DFT results

| compound | space group | system | functional | remark | result | observed |
|---|---|---|---|---|---|---|
| Cu2 Ho1 Si2 | I4/mmm, No. 139 | neutral vacant Ho site, supercell of 25 atoms | DFT (PBEsol) | - | average displacement of first-nearest-neighbor atoms away from the defect site -0.005 angstrom; maximum change in position of a host atom 0.052 angstrom | - |
| Pb5 S3 Te2 | R3̄m, No. 166 | - | DFT (PBEsol) | - | lowest optical-branch frequency at the BZ center (negative for an imaginary mode) 27.61 cm⁻¹ | - |
| MgCu2O3 | Pmmn | N substituting for O (5-fold site), 16.7% N | AM05 | - | N(E) within ~0.4 eV of E_F 0.366 states/eV per atom | - |
| LaRhAsO | P4/nmm | neutral Rh vacancy, 32-atom cell, from the pure elements | HSE06 hybrid DFT | doubtful: it includes the strain energy of another functional's geometry | defect formation enthalpy ΔH_f 1.5 eV | - |
| Co1 Ir1 La6 | R3̄, No. 148 | - | vdW-DF-C09 | - | N(E) within ~0.2 eV of E_F 1.084 states/eV per atom | - |
| Ag3 Si1 Te4 | I4̄2m, No. 121 | I-for-Te substitution, site fraction 1/16 | DFT-LDA | - | N(E) within ~0.4 eV of E_F 0.456 states/eV per atom | - |
| La2RhSe | R-3m | (11-20) surface, 8.2 Å film | DFT (PBEsol) | - | work function Φ 3.1 eV | - |
| Mg1 Sn1 Zr2(100) surface | I4/mmm, No. 139 | 4.3 Å thick film | HSE06 hybrid DFT | - | work function Φ 3.8 eV | - |
| Bi2 Ge2 Mn1 Pt7 | I4/mmm, No. 139 | neutral Mn antisite on the Ge site, supercell of 24 atoms | r2SCAN meta-GGA | - | N(E) within ~0.4 eV of E_F 0.513 states/eV per atom; spin polarization ratio near the Fermi energy 5.81 %; M_tot per cell 13.17 μ_B; largest local magnetic moment (spin contribution) 4.263 μ_B | - |
| BaI2O6 | C2/c | (010) surface, 7.9 Å film | r2SCAN meta-GGA | - | IP 6.9 eV | - |
| Al2 Eu1 Ga2 | I4/mmm, No. 139 | - | DFT (PBEsol) | - | net magnetic moment μ 1.4 μB per atom | saturation moment per atom = 1.4 μB (tetragonal ordered BaAl4-type, Al on 4d and Ga on 4e, single crystal, 1.8 K, magnetisation isotherms up to 7 T) |
| Ir2 Pt1 Ti3 | P4/mmm, No. 123 | - | SevenNet-l3i5 (machine-learned potential) | - | atomic volume 15 Å³ per atom | - |
| Ag1 Al4 Cu4 Rh1 | P4/m, No. 83 | - | SCAN+rVV10 | - | formation enthalpy -0.5 eV per atom | - |
| Ni2 Si2 Zr1(100) surface | I4/mmm, No. 139 | 11.2 Å thick film | r2SCAN meta-GGA | - | average nearest-neighbor distance 2.347 angstrom; film thickness (nucleus to nucleus) 9.753 angstrom; shortest interatomic distance 2.209 angstrom | - |
| Sr4IrAu | P4/mmm | (101) surface, 8.5 Å film | HSE06 hybrid DFT | doubtful: it includes the strain energy of another functional's geometry | surface energy γ 0.4 J m-2 | - |
| Ge12 Si1 Sn1 | R3m, No. 160 | neutral vacant Ge site (site 7 of 12), 42-site supercell, all Δμ = 0 relative to the elemental phases | SG4 | doubtful: it includes the strain energy of another functional's geometry | defect formation enthalpy ΔH_f 2.4 eV | - |